Experimentally, VCo2Ga (Fm-3m) has a volume of 12.08 Å³/atom (diffraction). With GGA-PBEsol, we obtain for VCo2Ga [P4/mmm] (P4/mmm order with 33% unlike pairs) a volume of 11.6 A^3/atom.
Calculations on MgHgCd$_{2}$Te$_{4}$ [#160] with HSE yield a volume of 34.9 A^3/atom.
Calculations on cadmium hexafluorozirconate [#163] (ε$_{biax}$ = -1% in the (0001) plane) with r²SCAN yield a volume of 15.6 A^3/atom.
Calculations on HfZrW$_{2}$Si$_{2}$ [#38] with MACE-MPA-0 (machine-learned potential) yield a volume of 16.6 A^3/atom.
Calculations on InBN2 [R3m] with GGA-PBEsol yield a volume of 10.4 A^3/atom.
Calculations on LaCoAs [#109] with r²SCAN yield a volume of 20.3 A^3/atom.
Calculations on LiMgPtAs [#216] with GGA-PBEsol yield a volume of 15.1 A^3/atom.
As measured, C8H8N4O2 (P21/c) at ambient pressure has a volume of 8.95 Å³/atom (100 K, diffraction). With rVV10, we obtain for C8H8N4O2 [P21/c] (at 1 GPa) a volume of 8.4 A^3/atom.
With r²SCAN, we obtain for K2AgBr7 [I4/mmm] a volume of 35.5 A^3/atom.
Calculations on La$_{3}$YLu$_{2}$O$_{9}$ [#156] (ε$_{biax}$ = -2% in the (10$\bar{1}$0) plane) with SevenNet-0 (machine-learned potential) yield a volume of 14.7 A^3/atom.
Experiment gives unstrained WCo3 (P63/mmc) a volume of 11.69 Å³/atom (diffraction). Calculations on chi-WCo$_{3}$ (ε$_{biax}$ = +2.4% in the (0001) plane) with HSEsol (remark: doubtful) yield a volume of 11.6 A^3/atom.
Calculations on TaTiNb$_{4}$Ge$_{4}$ [#83] (ε$_{biax}$ = +1.5% in the (110) plane) with r²SCAN yield a volume of 16.8 A^3/atom.
Calculations on CaPb$_{2}$Hf$_{3}$O$_{9}$ [#65] (pressurized to 4.5 GPa) with GGA-PBEsol yield a volume of 13.4 A^3/atom.
Calculations on KBaP [#216] (ε$_{biax}$ = -1.2% in the (110) plane) with PET-MAD-S 1.6 (machine-learned potential) yield a volume of 36.3 A^3/atom.
With MACE-MPA-0 (machine-learned potential), we obtain for TaNbC$_{2}$ [#164] a volume of 13.1 A^3/atom.
In the lab, UTi2O6 (C2/m) shows a volume of 12.45 Å³/atom (diffraction). With r²SCAN, we obtain for UTi$_{2}$O$_{6}$ [#12] a volume of 12.5 A^3/atom.
With r2SCAN+rVV10, we obtain for RhAu$_{4}$ [#71] a volume of 16.5 A^3/atom.
With BLYP+D3(BJ), we obtain for C2F4 [P21/c] a volume of 12.2 A^3/atom.
In experiments on YbPo (Fm-3m), the volume is 35.00 Å³/atom (diffraction). With r2SCAN+SOC, we obtain for YbPo [Fm-3m] a volume of 33.1 A^3/atom.
Measurements on unstrained GeSe (Pnma) find a volume of 22.57 Å³/atom (diffraction). Calculations on germanium(II) selenide [#194] (ε$_{biax}$ = +2.4% in the (10$\bar{1}$0) plane) with GGA-PBEsol yield a volume of 22.1 A^3/atom.
In experiments on USb (Fm-3m), the volume is 29.45 Å³/atom (diffraction). With SevenNet-l3i5 (machine-learned potential), we obtain for CsCl-type uranium monoantimonide a volume of 26.0 A^3/atom.
Calculations on HfWO$_{5}$ [#6] (ε$_{biax}$ = +1% in the (001) plane) with GGA-PBEsol yield a volume of 12.9 A^3/atom.
Calculations on RbKBrI [P4/mmm] with LDA yield a volume of 39.2 A^3/atom.
As measured, TaAl3 (I4/mmm) has a volume of 15.75 Å³/atom (293 K, diffraction). Calculations on D022 tantalum trialuminide with TPSS yield a volume of 15.7 A^3/atom.
With MACE-MPA-0 (machine-learned potential), we obtain for ScHf$_{5}$ [#8] (pressurized to 1 GPa) a volume of 22.3 A^3/atom.
With MACE-MPA-0 (machine-learned potential), we obtain for Mn4CuGaC2 [P-6m2] a volume of 10.9 A^3/atom.
With MACE-MPA-0+D3(BJ) (machine-learned potential), we obtain for C6H16Al2Cl4N2 [P-1] a volume of 12.3 A^3/atom.
With MACE-MPA-0 (machine-learned potential), we obtain for UAuCu$_{4}$ [#216] (ε_[001] = +2.4%, uniaxial) (remark: not the ground state) a volume of 15.4 A^3/atom.
With LDA, we obtain for Ti$_{2}$Pt$_{2}$In [#127] a volume of 16.3 A^3/atom.
Calculations on RuNiPt$_{6}$ [#139] with r²SCAN yield a volume of 14.6 A^3/atom.
With GGA-PBEsol, we obtain for UPdSb$_{2}$ [#129] a volume of 21.8 A^3/atom.
With GGA-PBEsol, we obtain for ScTiPbN [P-3m1] (P-3m1 order with 0% unlike pairs) a volume of 15.9 A^3/atom.